{"formula": "trigonal Ti3O", "sg": "No. 149", "xc": "r2SCAN", "average volume per atom [Å^3/atom]": 13.5, "experimental value": "Ti3O (P-31c): volume 13.72 Å³/atom (diffraction)"}
{"formula": "monoclinic Mg2Ag2Ga3", "sg": "No. 12", "xc": "r2SCAN", "average volume per atom [Å^3/atom]": 18.4}